Calculated properties

According to PBEsol, Ga$_{2}$Al$_{2}$B$_{3}$As$_{7}$ (I$\bar{4}$m2, #119) has an a-axis length of 3.699 Å, a unit cell dimension c of 38.05 Å, a mass density of 4.787 g/cm3, a mean nearest-neighbour distance of 2.249 Å, a minimum distance from Al to its nearest neighbors of 2.396 Å and a first-shell Al bond distance (max.) of 2.415 Å.
At the PBE level, ScInN2 (P4/mmm) (+2.4% uniaxial strain along [110]) shows a cell volume per atom of 12.4 Å3/atom.
According to PBE, HfZr2CN2 (I4mm) has an E$_{f}$ of -1.53 eV atom⁻¹.
At the HSE06@PBE level, carbon dioxide (CO$_{2}$) (C2, #5) shows a theoretical E$_{g}$ of 10.05 eV.
According to PET-OMat-S (machine-learned potential), sodium oxide (Na$_{2}$O) (Pn$\bar{3}$m, #224) has a Hill shear modulus of 16.76 GPa, a polycrystalline Young's modulus (Hill) of 41.41 GPa, an elastic tensor component C$_{11}$ of 35.48 GPa, an elastic tensor component C$_{12}$ of 21.34 GPa, an elastic tensor component C$_{44}$ of 29.49 GPa and a Poisson's ratio ν$_{H}$ in the Hill approximation of 0.235.
According to PBE+U, Ba$_{4}$Fe$_{2}$O$_{7}$ (P2$_{1}$/c, #14) has a largest atomic spin magnetic moment of 4.140 μB.
According to rigid-ion Morse (force field), Mg$_{4}$ZrTiO$_{8}$ (C2/m, #12) has a Hill shear modulus of 63.44 GPa, a polycrystalline Young's modulus (Hill) of 166.2 GPa, a Poisson's ratio ν$_{H}$ in the Hill approximation of 0.310, a v$_{L}$ (polycrystal) of 7.837 km s⁻¹, a polycrystalline shear wave velocity of 4.113 km s⁻¹ and a θ$_{D}$^el of 606.3 K.
At the PBE level, Nb$_{3}$AsP$_{2}$ (Cm, #8) (Cm configuration, 42% heteroatomic pairs) (remark: doubtful: it includes the strain energy of another functional's geometry) shows an E$_{f}$ of -0.90 eV atom⁻¹.
According to PBEsol, cubic zirconium nitride ((001) in-plane biaxial strain of +1.6%) (remark: without LO-TO splitting) has a highest Γ-point phonon frequency of 512 cm⁻¹.
According to HSE06, TiPdSn (F$\bar{4}$3m, #216) (with the lattice vectors of HfPdSn) has a theoretical minimum direct energy gap of 1.599 eV.
At the PBEsol level, SnSi$_{2}$O$_{6}$ (C2, #5) (uniaxially strained by +2% along [001], zero transverse strain) shows a mean nearest-neighbour distance of 1.664 Å, a minimum distance from Si to its nearest neighbors of 1.626 Å and a first-shell Si bond distance (max.) of 1.638 Å.
At the HSE06@PBE level, BaAl$_{2}$ZrO$_{6}$ (R32, #155) shows a theoretical E$_{g}$ of 5.01 eV.
Measurements on unstrained P4S5 (P21/m) find a volume of 23.20 Å³/atom (diffraction). According to r2SCAN+D3(BJ), P4S5 (P21/m) (+1.5% uniaxial strain along [001]) has a cell volume per atom of 22.9 Å3/atom.
According to PBEsol, Sc4Se3Te3 (C2) has an a-axis length of 11.48 Å, a lattice constant b of 6.757 Å, a unit cell dimension c of 6.946 Å, a mass density of 5.275 g/cm3, a mean nearest-neighbour distance of 2.715 Å and a lattice angle β of the conventional cell of 111.0 °.
At the PBE level, NbTi$_{3}$O$_{8}$ (C2/m, #12) ((001) in-plane biaxial strain of +1.2%) shows a first-shell Nb bond distance (max.) of 2.024 Å and an out-of-plane strain normal to (001) of -1.449 %.
According to HSE06@PBE, CdZn$_{2}$S$_{3}$ (P3m1, #156) has a theoretical E$_{g}$ of 2.45 eV.
At the PET-OMAD-S (machine-learned potential) level, InGaAlAs$_{3}$ (P3m1, #156) shows a compression modulus of 60 GPa.
According to MACE-MPA-0 (machine-learned potential), RbCd$_{2}$AsSe (I$\bar{4}$m2, #119) (remark: without LO-TO splitting) has a highest Γ-point phonon frequency of 179 cm⁻¹.
According to PET-OMAD-S (machine-learned potential), Sn$_{3}$C$_{2}$Ge (P3m1, #156) has a compression modulus of 89 GPa.
According to PBE, MnPtIn (P63/mmc) (remark: doubtful) has a mass density of 11.52 g/cm3.
According to PBEsol, CdZn$_{3}$O$_{4}$ (Pm, #6) (uniaxially strained by +2% along [010], zero transverse strain) has a strain energy of 2.528 meV atom⁻¹ and a uniaxial stress (tension positive) of 3.370 GPa.
Experiment gives AlN (P63mc) a band gap of 6.1 eV (wurtzite, 0 K). At the PBEsol level, wurtzite aluminum nitride shows a theoretical minimum direct energy gap of 3.970 eV.
At the vdW-DF-C09 level, CsCl-type LiAg (uniaxially strained by -1% along [110]) (remark: without LO-TO splitting) shows a highest Γ-point phonon frequency of 360 cm⁻¹.
At the SevenNet-0 (machine-learned potential) level, TaNb$_{3}$C$_{4}$ (Pm$\bar{3}$m, #221) shows a cell volume per atom of 11.4 Å3/atom.